Simulation summary

formula	space group	system	theory	remark	result	expt.
SrAl6	P4/mmm	-	HSE06	-	average DOS within approximately ±0.2 eV of the Fermi level 0.245 states/eV per atom	-
Ba3Sr3Pb2SiGe3	C2, #5	-	r2SCAN	-	crystal density 5.485 g/cc; mean nearest-neighbor separation 3.057 Å; cell length a 10.15 Å; lattice constant b 12.11 Å; unit-cell edge length c 6.709 Å; angle between the a and c axes of the conventional cell 101.3 degrees	-
C42H24N16S2	P-1, #2	-	r2SCAN+rVV10	-	average DOS within approximately ±0.4 eV of the Fermi level 0.064 states/eV per atom	-
vanadium chromium carbide (VCrC)	P-31m, #162	-	PBEsol	-	minimum optical phonon frequency ω_min at the Γ point (imaginary modes negative) 139.8 cm^-1	-
Ga3InN2As2	Pm, #6	-	PBEsol	-	formation energy from the elements -0.16 eV atom⁻¹	-
niobium molybdenum telluride (NbMo2Te6)	C2/m, #12	-	rVV10	-	formation energy from the elements -0.16 eV atom⁻¹	-
intermetallic IrNi5Cu4	P4/mmm, #123	-	SOGGA	-	average DOS within approximately ±0.2 eV of the Fermi level 1.382 states/eV per atom	-
AgCuHgGeS4	I-4, #82	ε_[100] = -2%, uniaxial	r2SCAN	-	energy difference ΔE with respect to the unstrained lattice 1.062 meV atom⁻¹; axial stress under uniaxial loading (tensile positive) -0.773 GPa	-
zinc gallium fluoride (ZnGaF5)	Immm, #71	ε_[100] = -1.5%, uniaxial	HSE06	-	computed bandgap 6.45 eV	-
yttrium nickel palladium germanide (Y2NiPdGe)	Imm2, #44	-	PET-OMat-S (machine-learned potential)	-	polycrystalline shear modulus in the Voigt-Reuss-Hill approximation 29.29 GPa; polycrystalline Young's modulus (Hill) 79.55 GPa; polycrystalline Poisson's ratio ν (Hill average) 0.358; polycrystalline longitudinal elastic wave velocity v_l 4.344 km/s; polycrystalline transverse sound velocity 2.043 km/s; θ_D from the mean sound velocity 253.6 K	-
scandium digermanide	Cmcm, #63	+2.25% [100]/[001] shear strain	PBEsol	-	average DOS within approximately ±0.2 eV of the Fermi level 0.382 states/eV per atom; energy difference ΔE with respect to the unstrained lattice 2.738 meV atom⁻¹; shearing stress 2.161 GPa	-
cubic Laves phase NbCr2	-	ε_[110] = +2%, uniaxial	TM	-	computed bandgap 0.00 eV	-
platinum palladium germanide (PtPd3Ge4)	Pm, #6	-	r2SCAN	-	min. Pt–1NN distance 2.484 Å; maximum first-shell bond length around platinum 3.010 Å	-
intermetallic Ti3Ag3Au	Amm2, #38	-	MACE-MPA-0 (machine-learned potential)	-	bulk modulus B_0 119 GPa	-
tungsten tin sulfide (WSnS4)	Cm, #8	-	vdW-DF-cx	-	average DOS within approximately ±0.2 eV of the Fermi level 0.363 states/eV per atom	-
carbon dioxide	P4_2/mnm, #136	0.5 GPa	rVV10	without LO-TO splitting	top zone-centre optical mode 2275 cm^-1	CO2 (alpha-CO2 (cubic), Pa-3): highest zone-centre phonon 2344 cm⁻¹ (film, 65 K, infrared transmission spectroscopy)